Compound & Space group & Case & measured & Functional & Remark & Maximum zone-center phonon frequency (no LO-TO splitting) [cm^-1] \\
\hline
trigonal Sc$_{3}$SbBi$_{2}$ & P-3m1 & - & - & HSE & without LO-TO splitting & 236 \\
rhombohedral Ag$_{3}$TaSSe$_{3}$ & R3m & - & - & PET-MAD-S 1.6+D3(BJ) (machine-learned potential) & without LO-TO splitting & 380 \\
tetragonal Pd$_{2}$AuZn$_{3}$ & P4/mmm & under 2.5 GPa pressure & - & HISS & without LO-TO splitting & 207 \\
YGaOSe2 & P4/nmm & - & - & GGA-PBEsol & without LO-TO splitting & 511 \\
monoclinic BeZn$_{4}$Se$_{2}$Te$_{3}$ & Cm & under 2 GPa pressure & - & r²SCAN & without LO-TO splitting & 491 \\
tetragonal monostrontium ruthenate & I4/mcm & - & - & MACE-MPA-0 (machine-learned potential) & without LO-TO splitting & 594 \\
KCaBiI6 & P312 & - & - & GGA-PBEsol & without LO-TO splitting & 183 \\
MgIrSb & F-43m & - & - & HSE & without LO-TO splitting & 259 \\
tetragonal MoIr$_{2}$Cu & I4/mmm & - & - & GGA-PBEsol & without LO-TO splitting & 211 \\
cubic Be$_{3}$HgTe$_{4}$ & P-43m & - & - & WC & without LO-TO splitting & 475 \\
monoclinic Ca$_{5}$Te$_{3}$SSe & Cm & constrained to the Sr$_{5}$Te$_{3}$SSe lattice & - & SevenNet-0 (machine-learned potential) & without LO-TO splitting & 204 \\
tetragonal KCdPO$_{4}$ & I-4 & - & - & r²SCAN & without LO-TO splitting & 1021 \\
tetragonal MoRu$_{3}$Al$_{2}$ & P4/mmm & - & - & HSE12s & without LO-TO splitting & 400 \\
1T-SiTe2 & P-3m1 & - & - & DFT-LDA & without LO-TO splitting & 302 \\
In2Br4ICl & Cm & - & - & rVV10 & without LO-TO splitting & 220 \\
monoclinic Cs$_{2}$LaBiTe$_{4}$ & P2/m & - & - & GGA-PBEsol & without LO-TO splitting & 137 \\
Be6S5O & P31m & +0.8% biaxial strain in the (0001) plane & - & r²SCAN & without LO-TO splitting & 665 \\
rhombohedral InAl$_{4}$PSb$_{4}$ & R3m & constrained to the GaAl$_{4}$PSb$_{4}$ lattice & - & r²SCAN & without LO-TO splitting & 438 \\
orthorhombic TiW$_{2}$RuN$_{2}$ & Imm2 & - & - & SevenNet-0 (machine-learned potential) & without LO-TO splitting & 537 \\
tetragonal HfTa$_{3}$Ga$_{4}$Sb$_{4}$ & I4mm & - & - & PET-MAD-S 1.6 (machine-learned potential) & without LO-TO splitting & 231 \\
wurtzite cadmium(II) telluride & - & under uniaxial strain of -0.5% in the [0001] direction & unstrained CdTe (F-43m): highest zone-centre phonon = 141 cm⁻¹ (Raman scattering) & optB88-vdW & without LO-TO splitting & 139 \\
rhombohedral HgGeCl$_{6}$ & R-3 & - & - & GGA-PBEsol & without LO-TO splitting & 303 \\
hexagonal AgZr$_{4}$InC$_{2}$ & P-6m2 & - & - & GGA-PBEsol & without LO-TO splitting & 575 \\
triclinic GaPOTeSe$_{2}$ & P1 & - & - & SevenNet-l3i5 (machine-learned potential) & without LO-TO splitting & 873 \\
orthorhombic TiRu$_{2}$RhAl$_{2}$ & Cmmm & - & - & GGA-PBEsol & without LO-TO splitting & 351 \\
tetragonal lanthanum orthotantalate & I4$_{1}$/amd & - & LaTaO4 (P21/c): highest zone-centre phonon = 832 cm⁻¹ (polycrystal, 97.5% dense, infrared reflectivity fit) & r²SCAN & without LO-TO splitting & 901 \\
orthorhombic Er$_{4}$PSb$_{3}$ & Cmmm & - & - & PET-OMat-S (machine-learned potential) & without LO-TO splitting & 226 \\
AgGaSeTe & Cc & at 1.5 GPa & - & MACE-MPA-0 (machine-learned potential) & without LO-TO splitting & 219 \\
Ag2ZnIn & I-4m2 & - & - & GGA-PBEsol & without LO-TO splitting & 162 \\
monoclinic Ag$_{2}$CdSiSe$_{3}$Te & Cm & - & - & r²SCAN & without LO-TO splitting & 400 \\
tetragonal CdIr$_{2}$Ge$_{2}$ & I4/mmm & - & - & r²SCAN & without LO-TO splitting & 330 \\
hexagonal Co$_{3}$Si & P6$_{3}$/mmc & under uniaxial strain of +2.4% in the [0001] direction & - & GFN1-xTB (tight binding) & without LO-TO splitting & 382 \\